Calculated properties

Compound, Space group, System, Method, Remark, Result, measured
Sr2CuP2O8, C2/m, "(001) surface, 18.8 Å film", PBEsol, not the ground state, VBM depth below vacuum 5.4 eV, -
monoclinic Al6Ga2N5P3, "Cm, monoclinic", "point defect Sn_{P} (site 1 of 3), 1 in 9", r2SCAN, -, electronic density of states near the Fermi level (within about 0.4 eV) 0.110 states/eV per atom, -
trigonal intermetallic Mg3Pd4In2, "P-3m1, trigonal", -, r2SCAN+rVV10, -, electronic density of states near the Fermi level (within about 0.4 eV) 0.353 states/eV per atom, -
orthorhombic intermetallic Pt5NiCu6, "Immm, orthorhombic", "neutral point defect v_{Pt} (site 3 of 3), 36-atom cell", r2SCAN, -, electronic density of states near the Fermi level (within about 0.4 eV) 1.080 states/eV per atom, -
(110)-oriented tetragonal intermetallic Nb5In surface, "P4/mmm, tetragonal", 9.6 Å film, HSEsol+SOC, doubtful: it includes the strain energy of another functional's geometry, surface energy γ 2.3 J/m2, -
monoclinic intermetallic Ag2Al, "Cm, monoclinic", -, r2SCAN, -, electronic density of states near the Fermi level (within about 0.4 eV) 0.261 states/eV per atom, -
cubic PbRa2TeO6, "Fm-3m, cubic", -, MS-B86bl, -, hole effective mass m_h* harmonically averaged over directions 0.615 m₀, -
tetragonal intermetallic Mg3Sc4Al, "P4/mmm, tetragonal", "neutral point defect v_{Mg} (14-fold site), 32-atom cell", PBEsol, -, electronic density of states near the Fermi level (within about 0.4 eV) 1.024 states/eV per atom, -
monoclinic strontium aluminum gallium arsenide Sr3AlGaAs4, "Cm, monoclinic", -, HSE06, doubtful: it includes the strain energy of another functional's geometry, E_form -1.0 eV per atom, -
monoclinic intermetallic Y4PtGa3, "Cm, monoclinic", -, HISS, -, electronic density of states near the Fermi level (within about 0.4 eV) 0.499 states/eV per atom, -
orthorhombic platinum monoboride (PtB), "Fmmm, orthorhombic", -, LDA, -, volume 13 Å³/atom, PtB (P63/mmc): volume = 9.91 Å³/atom (diffraction)
monoclinic intermetallic Pd2Au7CuSn6, "Pm, monoclinic", -, HSE06, -, electronic density of states near the Fermi level (within about 0.4 eV) 0.300 states/eV per atom, -